Nb$_4$B$_2$SnGe (P-6m2), neutral Ge-site vacancy (V$_{\mathrm{Ge}}$), 32-atom cell, from the pure elements | PBEsol | formation energy 2.67 eV
ScCu3Ga2 (P63/mmc), neutral Ga interstitial, 36-atom cell, from the pure elements | HSE06 (remark: doubtful: it includes the strain energy of another functional's geometry) | formation energy 1.13 eV
AgSnCrSe3 (Cmcm), (110) surface, 10.8 Å film | PBEsol | magnetic moment 0.50 μB/atom
Ta$_4$NbMo$_3$ (Pmmm), neutral interstitial He (He$_{\mathrm{i}}$), 32-atom cell, from the pure elements | BEEF-vdW (remark: doubtful: it includes the strain energy of another functional's geometry) | formation energy 4.22 eV
Pt$_6$Ni$_2$Al, (001) thin film, about 8 Å thick (on the ordered crystal's own axes) | HSE06 | calculated band gap 0.00 eV
GdTl$_9$Te$_6$ (I4/m) | r2SCAN | largest spin moment on one atom 7.062 μB
CoSeS (P3m1), 2D sheet, 3 layers | r2SCAN | density of states within about 0.2 eV of the Fermi level 0.591 states/eV per atom
24R-SiC, substitutional Se on the C site (Se$_{\mathrm{C}}$) (site 7 of 8), 12.5% Se | AM05 | calculated gap between filled and empty levels 0.000 eV
BaPt$_2$InSn(010) surface (P2$_1$/m), 9.3 Å film | WC | calculated band gap 0.00 eV
Si$_4$CGe$_3$ (P-4m2), neutral Si-site vacancy (V$_{\mathrm{Si}}$) (next to 4 Ge), 64-atom cell | r2SCAN | density of states within about 0.4 eV of the Fermi level 0.081 states/eV per atom
Al$_6$N$_5$P (R3) | HSE06 | calculated band gap 3.81 eV
TiMoSi (P31m), substitutional Nb on the Ti site (Nb$_{\mathrm{Ti}}$), 1 in 9 | LDA | density of states within about 0.4 eV of the Fermi level 0.820 states/eV per atom
K2RuF6 (P-3m1) | r2SCAN (remark: doubtful: the run may have ended in a false, metastable or unconverged electronic or spin state) | density of states within about 0.4 eV of the Fermi level 0.337 states/eV per atom | spin polarisation near the Fermi level -100 %
Zr2PdZn2 (P4/mbm), neutral Zn-on-Pd antisite, 30-atom cell | PBEsol | density of states within about 0.4 eV of the Fermi level 0.772 states/eV per atom
InAl$_7$As$_7$Sb (Cm), substitutional P on the As site (P$_{\mathrm{As}}$) (site 1 of 7), 1 in 21 | HSE06 (remark: doubtful: it includes the strain energy of another functional's geometry) | substitution energy -0.08 eV
ZnCrAlS4 (Imma) | r2SCAN+rVV10 | largest spin moment on one atom 2.859 μB
bcc Cr, substitutional Lu atom (Lu$_{\mathrm{Cr}}$), 1 in 32 | PBEsol | density of states within about 0.4 eV of the Fermi level 0.740 states/eV per atom
MgCu$_2$O$_3$ (Pmmn), substitutional Na on the Cu site (Na$_{\mathrm{Cu}}$), 12.5% Na | LDA+U | density of states within about 0.4 eV of the Fermi level 0.337 states/eV per atom
Ba, (0001) film, about 14 Å thick, with Eu for the outermost Ba | HSE12 | largest spin moment on one atom 6.849 μB
Cs$_2$KCdF$_6$ (C2/m), neutral K-on-Cs antisite (K$_{\mathrm{Cs}}$), 30-atom cell | LDA | density of states within about 0.4 eV of the Fermi level 0.630 states/eV per atom
HgGeS(11-20) surface (P3m1), 10.7 Å film | LDA | calculated band gap 1.05 eV
BaFe$_2$C$_2$ (I4/mmm), substitutional Mn on the Fe site (Mn$_{\mathrm{Fe}}$), 1 in 10 | BLYP | density of states within about 0.4 eV of the Fermi level 0.780 states/eV per atom
CdHgSTe (Pm), neutral Te-on-S antisite (Te$_{\mathrm{S}}$) (next to 2 Cd and 2 Hg), 24-atom cell, from the pure elements | HSE06 (remark: doubtful: it includes the strain energy of another functional's geometry) | formation energy 0.22 eV
Rh$_3$Pt(100) surface (I4/mmm), 9.5 Å film | r2SCAN | density of states within about 0.2 eV of the Fermi level 1.698 states/eV per atom
WMoSe$_2$Te$_2$ (C2/m), 2D sheet, 2 layers | r2SCAN+D3(BJ) | electron affinity 3.44 eV
CaPS$_3$ (P2$_1$/c), substitutional Sb on the S site (Sb$_{\mathrm{S}}$) (site 2 of 3), 1 in 24 | TASK | net spin moment of the cell 1.001 μB
RbWCl6 (R-3m) | PET-MAD-S 1.6 (machine-learned potential) (remark: without LO-TO splitting) | highest zone-center phonon 375 cm-1
Ag2Al (P2/m), Mg substituting for Ag (next to 10 Ag and 2 Al), 1 in 16 | r2SCAN+SOC (remark: doubtful: it includes the strain energy of another functional's geometry) | substitution energy -0.32 eV
cryolite-type Na$_3$VF$_6$ | r2SCAN | lattice constant a 5.451 Å | lattice constant b 5.726 Å | lattice constant c 9.532 Å [experiment: a = 5.513, b = 5.721 Å (diffraction, on the paper's own axes)]
Cr$_3$W$_3$Os$_2$S$_8$ (P1) | r2SCAN | density 9.310 g/cm³ | mean distance to the nearest neighbour 2.306 Å | lattice constant a 6.215 Å | lattice constant b 6.260 Å | lattice constant c 6.333 Å | mean distance from W to its 5 nearest neighbours 2.465 Å
Be$_2$Zn$_3$SSe$_4$(100) surface (I-4m2), 7.6 Å film | r2SCAN+rVV10 | ionization potential 5.86 eV
Sr$_4$RhAg$_2$(110) surface (C2/m), 4.4 Å film | HSE06 (remark: doubtful) | work function 2.31 eV